DFT results

Q: What does HSE03 give for the (100) facet of orthorhombic Pd$_5$Co (space group Cmmm) (7.6 Å thick film)?
A: The total magnetic moment per atom is 0.70 μB per atom.

Q: What does PET-OMat-S+D3(BJ) (machine-learned potential) give for a neutral Vac$_\text{Zr}$ center in hexagonal ordered ZrBr$_{1.5}$Cl$_{1.5}$ (space group P$\bar{6}$2m) (pure-element reservoirs, 24-atom supercell)?
A: The formation energy is 1.23 eV.

Q: What does GGA-PBEsol give for a 2D sheet of AgScP$_2$Se$_6$?
A: The CBM depth below vacuum is 4.05 eV.

Q: What does r2SCAN+rVV10 give for the (110) surface of Co3Ga2Al (space group P4/mmm) (6.0 Å film)?
A: The E$_{vac}$ − E$_F$ is 4.95 eV.

Q: What does HISS+SOC give for orthorhombic VPbO$_3$Cl (space group Pnma)?
A: The computed bandgap is 3.70 eV.
In experiments on it, the band gap is 2.25 eV (powder, diffuse reflectance).

Q: What does HSE give for the (10$\bar{1}$0) facet of trigonal GaCo$_3$Fe$_2$ (space group P$\bar{3}$m1) (10.3 Å thick film)?
A: The E$_{vac}$ − E$_F$ is 4.03 eV.

Task: estimate the r²SCAN result for Al substituting for Zn in Cr4ZnC2P (space group P-6m2) (1 in 4) (remark: doubtful: the cells may be in different spin or electronic states, so their differences needn't come from the stated change).
Answer: substitution energy E$_{sub}$ -2.29 eV

Task: estimate the r2SCAN+SOC result for a P$_\text{Se}$ center (site 4 of 4) in a sheet of TaZr$_3$Se$_8$ (P doping level: 12.5%) (remark: doubtful).
Answer: E$_{vac}$ − E$_F$ 5.74 eV

Task: estimate the GGA-PBEsol result for the (100) facet of tetragonal HgAg$_2$GeTe$_4$ (space group I$\bar{4}$2m) (9.5 Å thick film).
Answer: computed bandgap 0.35 eV

Q: What does rev-vdW-DF2 give for an As$_\text{Si}$ center (9-fold site) in orthorhombic Pt$_2$Y$_3$Si$_3$ (space group Cmcm) (substitution level 1/18) (remark: doubtful: it includes the strain energy of another functional's geometry)?
A: The substitution energy E$_{sub}$ is -0.53 eV.

Task: estimate the HSE03 result for the (110) facet of tetragonal Al$_3$Ni$_2$Pd (space group P4/mmm) (8.2 Å thick film).
Answer: computed bandgap 0.00 eV

Task: estimate the HSE result for the (010) facet of monoclinic GaNa$_4$I$_5$ (space group C2/m) (9.1 Å thick film).
Answer: CBM depth below vacuum 1.93 eV

Task: estimate the r²SCAN result for the (010) surface of Ca2LaIr (space group Pnma) (9.6 Å film).
Answer: E$_{surf}$ 0.57 J m-2

Task: estimate the SevenNet-0 (machine-learned potential) result for the (10-10) surface of CaNi2 (space group P63/mmc) (13.0 Å film).
Answer: E$_{surf}$ 0.81 J m-2

Task: estimate the r²SCAN result for Y2ZnIn (space group Fm-3m).
Answer: lattice parameter a 7.340 Å

Task: estimate the r²SCAN result for the (110) surface of Pt5Ge (space group C2/m) (4.5 Å film).
Answer: average distance from each atom to its closest neighbor 2.529 Å, slab thickness between the outermost nuclei 2.665 Å and shortest interatomic contact 2.504 Å

Task: estimate the HISS result for the (110) facet of cubic IrRuTaMg (space group F$\bar{4}$3m) (15.4 Å thick film).
Answer: computed bandgap 0.00 eV

Q: What does HSEsol give for a 2D sheet of HfTaS3Se (space group Pm) (3 monolayers) (remark: doubtful)?
A: The E$_{vac}$ − E$_F$ is 5.24 eV.

Q: What does PBEsol+U give for the (001) facet of tetragonal UGeO$_4$ (space group I4$_1$/a) (8.2 Å thick film)?
A: The maximum local spin moment is 2.033 μB.

Q: What does GGA-PBEsol give for a Rh$_\text{Bi}$ center in tetragonal bismuth oxytelluride (Bi$_2$O$_2$Te) (space group I4/mmm) (substitution level 1/10)?
A: The lattice parameter a is 3.930 Å, the c is 13.36 Å, the average of the 4 shortest interatomic distances from the doping site is 2.641 Å and the change in average atomic volume is 3.812 %.

Q: What does HSE give for a neutral Ir vacancy in LaIr2GeSi (space group I4mm) (25-atom cell, from the pure elements) (remark: doubtful: it includes the strain energy of another functional's geometry)?
A: The formation energy is 2.21 eV.

Q: What does r²SCAN give for hexagonal SnAt$_2$ (space group P6$_3$mc)?
A: The computed lowest direct bandgap is 1.281 eV.

Task: estimate the PET-OMat-S (machine-learned potential) result for the (10$\bar{1}$0) facet of rhombohedral GaCu$_2$RhSc$_4$ (space group R$\bar{3}$m) (5.3 Å thick film).
Answer: E$_{surf}$ 1.37 J m-2

Q: What does PBEsol+D3(BJ) give for the (100) facet of tetragonal AlGaSrS$_4$ (space group P4/nbm) (11.0 Å thick film) (remark: doubtful: it includes the strain energy of another functional's geometry)?
A: The E$_{surf}$ is 0.51 J m-2.

Q: What does r2SCAN+rVV10 give for the (10-10) surface of La3FeAl3Si2 (space group P-62m) (18.3 Å film)?
A: The E$_{vac}$ − E$_F$ is 2.92 eV.

Q: What does r2SCAN+D3(BJ) give for a Bi$_\text{S}$ center (next to 1 Mo and 2 Ti) in monoclinic Mo$_3$TiS$_2$Se$_6$ (space group Cm) (substitution level 1/4)?
A: The lattice parameter a is 27.05 Å, the unit cell dimension b is 3.292 Å, the c is 5.689 Å, the average of the 3 shortest interatomic distances from the doping site is 3.001 Å and the change in average atomic volume is 2.397 %.

Q: What does r²SCAN give for a film, in (110) orientation, of Cu$_2$La (≈13 Å thick, Cu → Au substitution at the outermost Cu sites)?
A: The E$_{vac}$ − E$_F$ is 3.37 eV.

Task: estimate the r²SCAN result for a Sr$_\text{Y}$ center (14-fold site) in tetragonal InPd$_4$Y$_5$ (space group P4/mmm) (substitution level 1/20).
Answer: lattice parameter a 3.526 Å, c 18.21 Å, average of the 14 shortest interatomic distances from the doping site 3.352 Å and change in average atomic volume 0.749 %

Q: What does r²SCAN give for a neutral Ta$_\text{Nb}$ center in trigonal NbTa$_5$C$_6$ (space group P$\bar{3}$m1) (48-atom simulation cell)?
A: The avg. 1NN radial relaxation around the defect (+ outward, − inward) is -0.016 Å and the largest displacement of a host atom is 0.016 Å.

Task: estimate the r²SCAN result for the (100) facet of tetragonal CuNi$_2$Mn (space group I4/mmm) (3.6 Å thick film).
Answer: mean density of states in a window of roughly ±0.2 eV centred on E$_F$ 0.653 states/eV per atom, electron spin polarization in an energy window around E$_F$ -51.30 % and maximum local spin moment 4.188 μB

Q: What does HSE give for the (110) surface of MgZn3O4 (space group Cmcm) (11.0 Å film)?
A: The VBM depth below vacuum is 6.35 eV.

Q: What does r²SCAN give for the (110) surface of V2Sn (space group I4/mmm) (9.1 Å film)?
A: The average distance from each atom to its closest neighbor is 2.510 Å, the slab thickness between the outermost nuclei is 7.635 Å and the shortest interatomic contact is 2.375 Å.